Calculations on the (100) hafnium orthosilicate surface (P-421m) (4.5 Å slab) with HSE06 yield a theoretical smallest direct gap of 6.988 eV.

Calculations on BiVS4 (P-6m2) with r2SCAN+rVV10 yield a density of states within about 0.4 eV of the Fermi level of 0.531 states/eV per atom, a spin polarisation near the Fermi level of 16.26 % and a largest spin moment on one atom of 1.169 μB.

With HSE06, we obtain for a nanosheet of Be2PI (R3m) (1-layer-thick film) a theoretical band gap of 2.31 eV.

With HSE06@PBE, we obtain for P substituting for As in Na3AsSe3 (P213) (1 in 4) a theoretical widest gap near the Fermi level of 2.776 eV and a theoretical gap between filled and empty levels of 2.776 eV.

Calculations on Mo4S3Te5 (Cm) with rev-vdW-DF2 yield a theoretical widest gap near the Fermi level of 0.524 eV and a theoretical gap between filled and empty levels of 0.524 eV.

Calculations on a neutral H interstitial in SrCu2S2 (I4/mmm) (45-atom cell) with LDA yield a net spin moment of the cell of 0.926 μB and a largest spin moment on one atom of 0.102 μB.

With LDA, we obtain for an Al_{Si} center (site 3 of 4) in SnSi4Ge5 (Cm) (site fraction 1/12) a lattice constant a of 13.20 Å, a lattice constant b of 3.959 Å, a lattice constant c of 9.746 Å, a mean distance from the doped site to its 4 nearest neighbours of 2.437 Å and a change in volume per atom of 0.662 %.

Calculations on a Cu_{Co} center in FeCoPdNi (Pmmm) (with 25% copper) with r²SCAN yield a density of states within about 0.4 eV of the Fermi level of 0.493 states/eV per atom, a spin polarisation near the Fermi level of -49.07 %, a net spin moment of the cell of 22.44 μB and a largest spin moment on one atom of 3.337 μB.

Calculations on the (110) MgZnO2 surface (P4/mmm) (8.5 Å slab) with PBEsol yield an ionization potential of 4.58 eV.

Calculations on a neutral Al-on-Ga antisite in CuPt-ordered GaAlAs2 (R3m) (28-atom cell, from the pure elements) with PBEsol yield a formation energy of -0.25 eV.

Calculations on Sn2SiGeO8 (Immm) with PBEsol yield a density of 6.225 g/cm³, a mean distance to the nearest neighbour of 1.869 Å, a lattice constant a of 6.010 Å, a lattice constant b of 6.375 Å, a lattice constant c of 6.491 Å and a mean distance from Ge to its 6 nearest neighbours of 1.925 Å.

Calculations on a film with its surfaces parallel to the (010) planes of WZrSi2 (approximately 10 Å thick, indexed in the ordered unit cell, with Ta on the outermost Zr sites) with PBE yield a density of states within about 0.2 eV of the Fermi level of 0.883 states/eV per atom.

With PET-OMAD-S (machine-learned potential), we obtain for In4GaAlAsP5 (Cm) a formation energy of -0.27 eV per atom.

With PBEsol, we obtain for NaLi5CdBr8 (Immm) (remark: doubtful) a hole mass (harmonic mean over directions) of 1.277 m_e.

When PtSn4 (Ccce) is measured, the volume is 23.39 Å³/atom (diffraction). With PET-OMAD-S (machine-learned potential), we obtain for PtSn4 (Ccce) a volume of 23.4 Å³ per atom.

Calculations on the (10-10) AuCuSn2 surface (P-3m1) (7.3 Å slab) with r2SCAN+rVV10+SOC yield a density of states within about 0.2 eV of the Fermi level of 0.508 states/eV per atom.

With PBE, we obtain for the (100) NbMoAs2 surface (Imm2) (6.7 Å slab) (remark: doubtful: it includes the strain energy of another functional's geometry) a surface energy of 1.87 J/m².

Experimentally, ZnTe (cubic, F-43m) has an electron affinity of 3.5 eV. With PBE0@PBE, we obtain for the (10-10) wurtzite zinc telluride surface (7.4 Å slab) an electron affinity of 2.72 eV.

Calculations on the (100) surface of CoCu2 (C2/m) (18.4 Å film) with PBEsol yield a net magnetic moment of 0.49 μB per atom.

Calculations on Sb substituting for Ge in ZnGeN2 (P3m1) (1 in 9) with PBE (remark: doubtful) yield a net spin moment of the cell of 0.102 μB and a largest spin moment on one atom of 0.011 μB.

With LAK, we obtain for a V_{Sn}⁰ center (6-fold site) in Sn4As3 (R-3m) (supercell size: 28 atoms, chemical potential limit: Sn-rich) (remark: doubtful: it includes the strain energy of another functional's geometry) a formation energy of -0.11 eV.

Calculations on Zn4TeSSe2 (Cm) with r²SCAN yield a volume of 23.3 Å³ per atom.

With r²SCAN, we obtain for a V_{Al}⁰ center (next to 3 As and 1 P) in Al4PAs3 (Amm2) (64-atom supercell, elemental reference states) a formation energy of 5.05 eV.

Calculations on the (110) TaAl surface (P4/mmm) (9.9 Å slab) with PBE yield a density of states within about 0.2 eV of the Fermi level of 0.566 states/eV per atom.